* CuZn6O7 (Imm2, orthorhombic): DFT-LDA (remark: doubtful) density of states N(E) averaged over approximately EF ± 0.4 eV 0.279 states/eV per atom
* ordered W0.5Mo0.5Te2 (P-3m1, trigonal), (0001) biaxial strain, ε = +0.8%: rev-vdW-DF2 unit cell dimension a 3.563 Å, unit-cell edge length c 28.06 Å, calculated density 8.506 g cm⁻³, average nearest-neighbor distance 2.739 Å, shortest W nearest-neighbour distance 2.741 Å, maximum first-shell W–neighbour separation r_max 2.742 Å
* TiNbMo2N4 (Cm, monoclinic): DFT (r2SCAN) volume 10.2 Å3/atom
* cubic double perovskite Ba2BiTaO6: DFT (PBE) enthalpy of formation -2.49 eV/atom
* YGe2SbTe5 (P3m1), +1.5% biaxial strain in the (0001) plane, other dimensions held: rev-vdW-DF2 average nearest-neighbor distance 3.002 Å, shortest Sb nearest-neighbour distance 3.007 Å, maximum first-shell Sb–neighbour separation r_max 3.288 Å
* ordered In0.5Ga0.5AlO3 (P-3m1, trigonal): DFT (r2SCAN) harmonic mean of the directional hole effective masses 1.477 m0
* CaF2-type CoSi2: DFT (PBE) second-order elastic constant C44 86.82 GPa, Poisson's ratio νH in the Hill approximation 0.335, aggregate compressional wave velocity VP 7.336 km/s, transverse wave speed cT in a polycrystalline solid 3.651 km/s, elastic Debye temperature θD 521.0 K; vs measured: C44 = 84 GPa (single crystal, 298 K, ultrasonic), Debye temperature = 510 K
* Si2As3PO14 (P1, triclinic), (001) biaxial strain, ε = -2%: DFT (PBEsol) harmonic mean of the directional hole effective masses 2.472 m0, E_strain 8.576 meV per atom, average in-plane stress (σxx + σyy)/2 (tensile > 0) -6.324 GPa
* ordered W0.25Mo0.75S2 (Pmm2, orthorhombic): MACE-MPA-0+D3(BJ) (machine-learned potential) (remark: without LO-TO splitting) maximum zone-center phonon frequency (no LO-TO splitting) 484 cm-1
* ordered ZrS1.5Se0.5, atomically thin sheet, biaxial strain ε∥ = +1.6%: LDA+SOC (remark: doubtful) harmonic mean of the directional hole effective masses 1.443 m0
* anatase-type ZrO2 (I41/amd, tetragonal), uniaxial strain ∥ [001]: +1%: DFT (PBE) theoretical Eg^dir 4.048 eV; vs measured: unstrained ZrO2 (monoclinic, P21/c): smallest direct gap = 5.3 eV (electron energy loss spectroscopy)
* rutile-type WO2: DFT (PBEsol) calculated density 10.86 g cm⁻³, average nearest-neighbor distance 1.970 Å, unit cell dimension a 4.964 Å, unit-cell edge length c 2.679 Å, average of the 6 shortest interatomic distances from the W site 2.018 Å; vs measured: WO2 (monoclinic, P21/c): density = 10.8 g/cm³ (298 K)
* AlB7N8 (Cmm2), -1.5% uniaxial strain along [100], other dimensions held: PBE+D3(BJ) (remark: doubtful) conduction-band effective mass 0.75 m0
* NaPdPSe4 (I4/mcm, tetragonal), (100)-plane biaxial strain: -1.5%, cell clamped out of plane: DFT (PBEsol) theoretical Eg^dir 1.135 eV
* Li2FeNiO4 (I-4m2), +1.6% biaxial strain in the (110) plane, other dimensions held: vdW-DF-cx magnetic moment 0.45 μB/atom
* Zn3Pt3Si2 (Pmmm, orthorhombic), P = 8 GPa: DFT (PBEsol) unit cell dimension a 3.860 Å, b lattice parameter 3.942 Å, unit-cell edge length c 7.042 Å, calculated density 12.98 g cm⁻³, average nearest-neighbor distance 2.598 Å, shortest Si nearest-neighbour distance 2.586 Å